According to MACE-MPA-0 (machine-learned potential), LiO3Cl (P2_1/m, monoclinic) (remark: without LO-TO splitting) has a highest Γ-point phonon frequency of 950 cm-1. At the r²SCAN level, HfTaWN3 (Imm2, orthorhombic) (remark: doubtful: it includes the strain energy of another functional's geometry) shows a heat of formation of -0.97 eV atom⁻¹. According to PBE+U, Au2CoSiO4 (Pc, monoclinic) has a total magnetic moment per atom of 0.38 μB per atom. At the MACE-MPA-0 (machine-learned potential) level, CdZn5O6 (P3m1) (-1% biaxial strain in the (0001) plane) shows a volume per atom of 13.0 Å3/atom. At the PBEsol level, RbBiS2 (R-3m, rhombohedral) shows a calculated energy gap of 1.26 eV. Experimentally, it has a band gap of 1.36 eV (300 K, thermal gap). According to GW (G0W0@PBE), tetragonal perovskite lead(II) titanate has a calculated energy gap of 3.37 eV. At the PBEsol level, Mg2TiSiO6 (R3) (+3% uniaxial strain along [0001], other dimensions held) (remark: doubtful: it includes the strain energy of another functional's geometry) shows an energy difference ΔE with respect to the unstrained lattice of 13.46 meV atom⁻¹. According to AM05, Cs2Sn2Cl5Br (Cmmm) has a directionally averaged hole effective mass (harmonic mean) of 0.063 m₀. According to LAK, MnW2Si (Fm-3m) (remark: not the ground state) has a total magnetic moment per atom of 0.23 μB per atom. According to PBEsol, HgAlGaS4 (P2, monoclinic) (remark: doubtful) has a directionally averaged hole effective mass (harmonic mean) of 0.445 m₀. According to PBEsol, ZrSnGe2O8 (Cmmm, orthorhombic) has a calculated lowest direct bandgap of 1.784 eV. At the MACE-MPA-0 (machine-learned potential) level, TaNb7C8 (P2/m, monoclinic) (remark: without LO-TO splitting) shows a highest Γ-point phonon frequency of 672 cm-1. According to PBE+U, BaGdCl5 (C2/c) has a heat of formation of -2.85 eV atom⁻¹. At the PBEsol level, full-Heusler CrCo2Al (biaxially strained by +0.5% in the (111) plane) shows a DOS within ~0.2 eV of EF of 0.972 states/eV per atom, an average Fermi velocity of 1.268 10⁵ m/s, a spin polarization near the Fermi level of 99.45 %, a largest local magnetic moment (spin contribution) of 1.500 Bohr magnetons, an energy difference ΔE with respect to the unstrained lattice of 0.809 meV atom⁻¹ and an average in-plane stress (tensile positive) of 2.355 GPa. At the r2SCAN+D4 level, Ga3Al2P5 (R3m) shows a volume per atom of 20.1 Å3/atom. At the PBE level, CrCTe (Pmn2_1, orthorhombic) (biaxially strained by +2% in the (010) plane) shows a DOS within ~0.2 eV of EF of 0.316 states/eV per atom, a spin polarization near the Fermi level of 72.45 %, a largest local magnetic moment (spin contribution) of 2.353 Bohr magnetons, an energy difference ΔE with respect to the unstrained lattice of 8.991 meV atom⁻¹ and an average in-plane stress (tensile positive) of 4.715 GPa.